Calculated properties

## BeCN$_{2}$ [I$\bar{4}$m2], (100) face, slab thickness = 5.9 Å
WC results
remark: doubtful: it includes the strain energy of another functional's geometry
surface energy per unit area: 0.49 J m-2

## AgBC$_{4}$N$_{4}$ [P$\bar{4}$3m], $\mathrm{Pt_{Ag}}$ center, substitution level 1/4
DFT-HSE06 results
remark: doubtful
calculated largest gap near E$_{F}$: 2.687 eV

## antifluorite Mg$_{2}$Ge [Fm$\bar{3}$m]
DFT-PBEsol results
calculated ε(lowest unoccupied) − ε(highest occupied): 0.071 eV

## Co$_{4}$InO$_{8}$ [F$\bar{4}$3m], (001) face, slab thickness = 8.1 Å
LDA+U results
net spin moment: 0.23 μB per atom

## Fe$_{3}$Ir$_{8}$, (100) film, around 8 Å thick, {510} surface in the parent cubic setting, substitutional Co on the outermost Ir sites
DFT-PBEsol results
net spin moment: 0.85 μB per atom

## LaCu$_{3}$O$_{4}$ [Pm$\bar{3}$n], $\mathrm{Ag_{Cu}}$ center, substitution level 1/12
r²SCAN+rVV10 results
substitutional energy: 0.47 eV

## FeB-type ZrGe, (110) face, slab thickness = 6.8 Å
DFT-HSE06 results
average DOS within approximately ±0.2 eV of the Fermi level: 0.435 states/eV per atom

## MgTiN$_{2}$ [R$\bar{3}$m], (10$\bar{1}$0) face, slab thickness = 3.5 Å
N12-SX results
calculated direct gap E$_{g}$,dir: 1.820 eV

## cubic BaZrO3 [Pm-3m]
DFT-r2SCAN results
mean atomic volume: 14.9 Å³ per atom
observed: volume 14.73 Å³/atom (diffraction)

## In2ZrF6 [C2/m], O substituting for F (site 1 of 2), 1 in 18
HISS results
remark: doubtful
calculated largest gap near E$_{F}$: 1.483 eV

## Ta5W4Pt [P4/mmm], (110) surface, 9.1 Å film
DFT-r2SCAN results
mean NN distance: 2.704 Å
distance between the top and bottom atomic planes of the slab: 6.807 Å
minimum atomic pair distance r$_{min}$: 2.667 Å

## BeZn3S2Se2 [R3m], (11-20) surface, 5.7 Å film
DFT-PBEsol results
E$_{vac}$ − E$_{VBM}$: 5.96 eV

## Co$_{7}$Pt$_{3}$ [C2/m], (100) face, slab thickness = 12.8 Å
DFT-PBEsol results
surface energy per unit area: 2.58 J m-2

## TaN [P$\bar{6}$2m], (10$\bar{1}$0) face, slab thickness = 16.5 Å
PET-OMat-S (machine-learned potential) results
surface energy per unit area: 2.12 J m-2

## LiFeO$_{3}$ [R$\bar{3}$], neutral $\mathrm{H_{i}}$ center, 40-atom simulation cell
DFT-PBEsol results
remark: doubtful
total spin moment per cell: 0.333 μ_B
maximum spin magnetic moment on a single atom: 2.070 μ_B

## Hf$_{2}$NiGe$_{2}$ [C2/m], (010) face, slab thickness = 3.9 Å
MACE-MPA-0 (machine-learned potential) results
surface energy per unit area: 1.81 J m-2

## L12 Ni$_{3}$Sn [Pm$\bar{3}$m], (111) face, slab thickness = 6.4 Å
DFT-r2SCAN results
E$_{vac}$ − E$_{F}$: 4.71 eV

## MgCd$_{2}$STe$_{2}$ [P3m1], (11$\bar{2}$0) face, slab thickness = 8.8 Å
DFT-HSE06 results
calculated electronic band gap: 2.51 eV

## SrMgPtGa2 [Imm2]
DFT-PBEsol results
average DOS within approximately ±0.2 eV of the Fermi level: 0.545 states/eV per atom
shear modulus (VRH average): 24.57 GPa
Hill-averaged Young's modulus: 65.46 GPa
Voigt-Reuss-Hill Poisson ratio ν$_{VRH}$: 0.332
longitudinal acoustic velocity (polycrystalline average): 3.723 km s⁻¹
transverse acoustic velocity v$_{T}$ in polycrystalline form: 1.866 km s⁻¹

## ordered PbSe$_{0.5}$Te$_{0.5}$ [Pmmn], (100) face, slab thickness = 4.4 Å
DFT-HSE06 results
surface energy per unit area: 0.17 J m-2

## ScPtGe [Pnma], (001) surface, 7.4 Å film
r²SCAN+SOC results
average DOS within approximately ±0.2 eV of the Fermi level: 0.486 states/eV per atom

## CoPtAl$_{6}$ [Cm]
PBEsol+DMFT results
maximum long-time d-shell magnetic moment in the paramagnetic phase: 0.634 μ_B
largest instantaneous d-shell magnetic moment: 1.555 μ_B
quasiparticle mass enhancement 1/Z: 1.459

## SrHOI [P6$_{3}$mc], (11$\bar{2}$0) face, slab thickness = 8.4 Å
HISS results
E$_{vac}$ − E$_{VBM}$: 6.80 eV

## MgZrSn [P4/nmm], (001) surface, 7.8 Å film
HSE12 results
remark: doubtful: it includes the strain energy of another functional's geometry
surface energy per unit area: 1.29 J m-2

## LiIO$_{3}$ [P6$_{3}$], (10$\bar{1}$0) face, slab thickness = 4.7 Å
DFT-PBEsol results
E$_{vac}$ − E$_{VBM}$: 6.28 eV

## FeB$_{4}$ [P6$_{3}$/mmc], $\mathrm{Al_{B}}$ center (7-fold site), substitution level 1/32
DFT-HSE06 results
remark: doubtful
total spin moment per cell: 16.26 μ_B
maximum spin magnetic moment on a single atom: 2.549 μ_B

## La3Cu4P4O2 [I4/mmm], neutral Cu-on-P antisite (4-fold site), 26-atom cell, from the pure elements
DFT-PBEsol results
defect formation enthalpy ΔH$_{f}$: 2.02 eV

## PtPdNi$_{2}$, (11-20) film, roughly 8 angstroms thick
BEEF-vdW results
net spin moment: 0.56 μB per atom

## delafossite AgAlO$_{2}$ [R$\bar{3}$m], $\mathrm{As_{Al}}$ center, substitution level 1/16
HISS results
calculated largest gap near E$_{F}$: 2.586 eV
calculated ε(lowest unoccupied) − ε(highest occupied): 2.586 eV
observed: undoped AgAlO2 (3-layer polytype, R-3m): band gap 3.2 eV (powder, diffuse reflectance)

## Cu$_{2}$ZnSiSTe$_{3}$ [Cm], $\mathrm{Hg_{Zn}}$ center, substitution level 1/4
DFT (LDA) results
calculated ε(lowest unoccupied) − ε(highest occupied): 0.142 eV

## Fe$_{6}$Ga$_{2}$Al [C2/m]
DFT-PBEsol results
E$_{f}$: -0.14 eV/atom

## Ti$_{3}$Ta$_{2}$NbRu$_{6}$ [I4mm], neutral $\mathrm{Ta_{Ti}}$ center (site 2 of 3), 24-atom simulation cell
optPBE-vdW results
average DOS within approximately ±0.4 eV of the Fermi level: 1.207 states/eV per atom